First-principles data

A freestanding sheet of Sb2Se3 [Pnma] (1 monolayer) was studied in PBE+D3(BJ), where its mean distance to the closest neighbouring atom equals 2.710 Å, its thickness d from the bottommost to the topmost atom equals 6.187 Å, its unit-cell edge length a equals 3.991 Å and its b equals 9.810 Å. The (001) surface of BaHgPb [C2/m] (slab thickness = 18.3 Å) was studied in DFT-PBE, where its mean density of states in a window of roughly ±0.2 eV centred on E_F equals 0.389 states/eV per atom. A freestanding sheet of CrGaS2Br2 [Pmm2] (2 monolayers) was studied in DFT (LDA), where its largest single-site spin moment (m_max) equals 3.099 μ_B. Within optB88-vdW, the (10-10) surface of Hf2ZrCN2 [P-3m1] (5.6 Å film) is found to have a work function of 4.11 eV. Li2MnCoP2 [P-4m2] was studied in DFT-PBE, where its unit-cell edge length a equals 3.706 Å, its lattice constant c equals 5.882 Å, its mass density equals 3.900 g/cc, its mean distance to the closest neighbouring atom equals 2.354 Å and its mean Mn–neighbor distance (4 nearest neighbors) equals 2.224 Å. The (11-20) surface of NaSnP [P63mc] (9.8 Å film) was studied in DFT-PBEsol, where its calculated VBM–CBM gap equals 0.18 eV. Measurements on bulk NaSnP (P63mc) find an optical gap of 0.95 eV (from a Tauc plot for an indirect gap, at an unstated temperature, by diffuse reflectance). Within MACE-MPA-0 (machine-learned potential), HfSnGeSiO8 [C2] is found to have an E_form of -2.42 eV/atom. Within DFT-PBEsol, a neutral Bi vacancy in PtBi2 [I4/mmm] (27-atom cell) is found to have a mean density of states in a window of roughly ±0.4 eV centred on E_F of 0.363 states/eV per atom. Within DFT-PBE, the (010) surface of BaCa5 [C2/m] (12.0 Å film) is found to have a γ_surf of 0.51 J m⁻². The (11-20) surface of LaCu2 [P6/mmm] (slab thickness = 8.5 Å) was studied in PBE+D4, where its work function equals 3.44 eV. The (001) surface of Cu (slab thickness = 8.9 Å) was studied in MACE-MPA-0 (machine-learned potential), where its γ_surf equals 1.42 J m⁻². Experiment gives Cu (Fm-3m) a mean surface energy of 1.65 J/m² (solid-vapor). BPS4 [I-4] was studied in DFT-PBEsol, where its E_form equals -0.33 eV/atom. The (110) surface of NaCl (slab thickness = 18.1 Å) was studied in DFT-PBE, where its E_vac − E_VBM equals 6.27 eV. As measured, NaCl (Fm-3m) has an ionisation energy of 8.54 eV (photoelectric threshold). Within PBE+D3, a Si_Al center (site 2 of 3) in GaAl3O6 [R3] (1 of 12 replaced) is found to have a calculated maximum gap around the Fermi energy of 4.099 eV and a calculated gap between the highest occupied and lowest unoccupied levels of 0.000 eV. Measurements on GaAl3O6 (alloy, R-3c) find a band gap of 7.88 eV (film, XPS energy-loss onset). Within PBE+D3, In3Ga2P3As2 [R3m] (remark: doubtful: the gap is so narrow that the bands may be crossed or inverted) is found to have a calculated E_g^dir of 0.090 eV. The (110) surface of FeRu [P4/mmm] (slab thickness = 9.1 Å) was studied in MACE-MPA-0 (machine-learned potential), where its γ_surf equals 2.35 J m⁻². Within DFT-PBEsol, the (110) surface of NbRuCoAl [P4mm] (slab thickness = 8.7 Å) is found to have a mean distance to the closest neighbouring atom of 2.506 Å, a slab thickness between the outermost nuclei of 6.671 Å and a minimum atomic pair distance r_min of 2.388 Å. Within rVV10, a neutral Ar_i center in lautite (CuAsS) (24-atom supercell, referenced to the pure elements) (remark: doubtful: it includes the strain energy of another functional's geometry) is found to have a defect formation enthalpy ΔH_f of 3.72 eV. Within DFT (LDA), CsAu3S2 [P-3m1] is found to have a directional harmonic mean hole mass ⟨1/m_h*⟩⁻¹ of 0.667 m0. Within DFT-PBE, the (0001) surface of beta-Sn3N4 [P63/m] (slab thickness = 5.2 Å) is found to have a γ_surf of 1.54 J m⁻². Within DFT-PBE, the (11-20) surface of HfZr [P-6m2] (slab thickness = 9.7 Å) (remark: doubtful) is found to have a mean density of states in a window of roughly ±0.2 eV centred on E_F of 0.912 states/eV per atom. Within r2SCAN+D3(BJ), a freestanding sheet of AsSbCl3I3 [P3] (1 monolayer) is found to have a cleavage energy of 0.14 J m⁻². Within DFT-PBE, LuSc2N3 [P-3m1] is found to have a mean density of states in a window of roughly ±0.2 eV centred on E_F of 0.031 states/eV per atom. The (100) surface of SrSnP [P4/nmm] (slab thickness = 4.3 Å) was studied in DFT-PBEsol, where its mean distance to the closest neighbouring atom equals 2.589 Å, its slab thickness between the outermost nuclei equals 2.069 Å and its minimum atomic pair distance r_min equals 2.438 Å. Within DFT-PBE, the (110) surface of FeSbO4 [I41md] (slab thickness = 7.1 Å) is found to have an EA of 6.02 eV. Within DFT (LDA), a Ta_Nb center (next to 6 N) in Nb3CN2 [P-6m2] (1 of 12 replaced) is found to have a mean density of states in a window of roughly ±0.4 eV centred on E_F of 0.387 states/eV per atom. Within DFT-HSE06, a Cd_Na center (site 2 of 3) in NaAgCl2 [P3m1] (doped with 11.1% cadmium) is found to have a calculated maximum gap around the Fermi energy of 2.045 eV, a calculated gap between the highest occupied and lowest unoccupied levels of 0.596 eV and a largest single-site spin moment (m_max) of 0.364 μ_B. Within DFT (LDA), a neutral V_Si center in α-cristobalite SiO2 [P41212] (24-atom host supercell, Si-rich regime) is found to have a defect formation enthalpy ΔH_f of 15.63 eV. Within DFT-HSE06, InAlPAs [R3m] is found to have a calculated VBM–CBM gap of 1.41 eV. Within SevenNet-0 (machine-learned potential), SrPbHf2Si6O18 [P312] is found to have a speed of sound (shear waves, polycrystal) of 3.152 km s⁻¹ and a Θ_D (elastic) of 434.5 K. Hf2ZrIn3C6 [P2/m] was studied in rev-vdW-DF2 (remark: doubtful: it includes the strain energy of another functional's geometry), where its E_form equals 0.35 eV/atom. Within PET-OMat-S (machine-learned potential), a neutral Si vacancy in epsilon-FeSi [P213] (32-atom cell, Fe-rich) is found to have a defect formation enthalpy ΔH_f of 1.96 eV.